{"formula": "hexagonal elpasolite GaNaCs2F6", "case": "strontium atom occupying a cesium lattice site (SrCs) (19-fold site), 1 out of 8", "xc": "HSE06 hybrid DFT", "calculated widest gap near the Fermi level [eV]": 4.400, "calculated gap between filled and empty levels [eV]": 1.968, "net spin moment of the cell [μB]": 1}
{"formula": "RbSbTe2", "sg": "R-3m", "xc": "HSE06 hybrid DFT", "calculated widest gap near the Fermi level [eV]": 1.149, "calculated gap between filled and empty levels [eV]": 1.149}
{"formula": "Al2SrGe2O8", "sg": "P-3", "case": "gallium atom occupying a germanium lattice site (GaGe), 12.5% Ga doping", "xc": "GW (G₀W₀@r²SCAN)", "remark": "doubtful", "calculated widest gap near the Fermi level [eV]": 3.456}
{"formula": "SnTiBa2O6", "sg": "Pmm2", "case": "arsenic atom occupying an oxygen lattice site (AsO) (site 1 of 5), 1 out of 24", "xc": "LC-ωPBE", "calculated widest gap near the Fermi level [eV]": 6.344, "calculated gap between filled and empty levels [eV]": 6.344, "net spin moment of the cell [μB]": 1, "largest spin moment on one atom [μB]": 0.433}
{"formula": "In3Al3PSb5", "sg": "P3m1", "case": "neutral P-on-Sb antisite (site 2 of 5), 36-atom cell", "xc": "HSE06 hybrid DFT", "calculated widest gap near the Fermi level [eV]": 0.242, "calculated gap between filled and empty levels [eV]": 0.242}
{"formula": "GaTlK2F6", "sg": "R-3", "case": "bromine atom occupying a fluorine lattice site (BrF), 1 out of 18", "xc": "TPSSh", "calculated widest gap near the Fermi level [eV]": 5.491, "calculated gap between filled and empty levels [eV]": 5.491}
{"formula": "Fe4TiSi3", "sg": "P4/mmm", "case": "Sn substituting for Si (site 1 of 3), 1 in 12", "xc": "mBEEF", "calculated widest gap near the Fermi level [eV]": 0.362, "calculated gap between filled and empty levels [eV]": 0.362}
{"formula": "Zn8S5Te3", "sg": "Cm", "xc": "DFT-LDA", "calculated widest gap near the Fermi level [eV]": 0.638, "calculated gap between filled and empty levels [eV]": 0.638}
{"formula": "Al2Ga4N5P", "sg": "Cm", "xc": "HSE06 hybrid DFT", "calculated widest gap near the Fermi level [eV]": 0.981, "calculated gap between filled and empty levels [eV]": 0.981}
{"formula": "TiSn2PtS8", "sg": "P-3m1", "xc": "HSE06+D3(BJ)", "calculated widest gap near the Fermi level [eV]": 1.131, "calculated gap between filled and empty levels [eV]": 1.131}
{"formula": "strontium stannate", "sg": "C222_1", "case": "neutral oxygen vacancy (VO) (site 3 of 4), 40-atom supercell", "xc": "GW (G₀W₀@r²SCAN)", "calculated widest gap near the Fermi level [eV]": 2.271, "calculated gap between filled and empty levels [eV]": 2.271, "observed": "undoped SrSnO3 (Pnma): band gap = 4.16 eV"}
{"formula": "FeLi2Br4", "sg": "Cmmm", "xc": "HSE06 hybrid DFT", "remark": "doubtful: two programs disagree under PBEsol", "calculated widest gap near the Fermi level [eV]": 3.352}
{"formula": "Ga7InP2As6", "sg": "P1", "case": "neutral antisite gallium on the phosphorus sublattice (GaP) (site 2 of 2), 32-atom supercell", "xc": "r²SCAN+SOC", "calculated widest gap near the Fermi level [eV]": 0.405, "calculated gap between filled and empty levels [eV]": 0.000}
{"formula": "K3CaHP2O8", "sg": "C2/m", "xc": "HISS", "calculated widest gap near the Fermi level [eV]": 7.781, "calculated gap between filled and empty levels [eV]": 7.781}
{"formula": "ZnCd5S2Se4", "sg": "Cm", "xc": "r²SCANh", "calculated widest gap near the Fermi level [eV]": 1.870, "calculated gap between filled and empty levels [eV]": 1.870}
{"formula": "zirconium trisulfide", "sg": "P2_1/m", "case": "bismuth atom occupying a zirconium lattice site (BiZr), 1 out of 8", "xc": "DFT-LDA", "remark": "doubtful: the moment doesn't fit the electron count, so bands are partly filled on this k-mesh", "calculated widest gap near the Fermi level [eV]": 0.851, "calculated gap between filled and empty levels [eV]": 0.000, "observed": "undoped ZrS3 (ZrSe3 type, P21/m): optical gap = 2.08 eV (single crystal, indirect exciton gap, E perpendicular to b, optical absorption)"}
{"formula": "CrBa5N5", "sg": "C2/m", "case": "arsenic atom occupying a nitrogen lattice site (AsN) (site 1 of 3), 1 out of 20", "xc": "DFT (PBEsol)", "calculated widest gap near the Fermi level [eV]": 0.440, "calculated gap between filled and empty levels [eV]": 0.057}
{"formula": "alpha-cristobalite germanium dioxide", "sg": "P4_12_12", "xc": "vdW-DF-C09", "calculated widest gap near the Fermi level [eV]": 3.365, "calculated gap between filled and empty levels [eV]": 3.365, "observed": "GeO2 (rutile, P42/mnm): band gap = 4.68 eV (10 K, optical absorption)"}
{"formula": "Li4SSe", "sg": "P4/mmm", "case": "neutral native selenium interstitial (Se_{i}), 48-atom supercell", "xc": "DFT (PBEsol)", "calculated widest gap near the Fermi level [eV]": 2.304, "calculated gap between filled and empty levels [eV]": 2.304}
{"formula": "Si2CN4", "sg": "Aea2", "xc": "PBEsol+U+SOC", "calculated widest gap near the Fermi level [eV]": 4.327, "calculated gap between filled and empty levels [eV]": 4.327}
{"formula": "TiMg6O8", "sg": "Fm-3m", "case": "neutral hydrogen interstitial defect (H_{i}), 30-atom supercell", "xc": "r2SCAN meta-GGA", "calculated widest gap near the Fermi level [eV]": 4.183, "calculated gap between filled and empty levels [eV]": 0.000}
{"formula": "ZrSe2I2", "case": "phosphorus atom occupying a selenium lattice site (PSe) (site 1 of 2) in a sheet, 1 out of 12", "xc": "r2SCAN meta-GGA", "remark": "doubtful", "calculated widest gap near the Fermi level [eV]": 0.615}
{"formula": "Al7P5As2", "sg": "R3m", "xc": "HISS", "calculated widest gap near the Fermi level [eV]": 2.210, "calculated gap between filled and empty levels [eV]": 2.210}
{"formula": "beta-silver aluminate", "xc": "HSEsol", "calculated widest gap near the Fermi level [eV]": 2.274, "calculated gap between filled and empty levels [eV]": 2.274, "observed": "band gap = 2.83 eV"}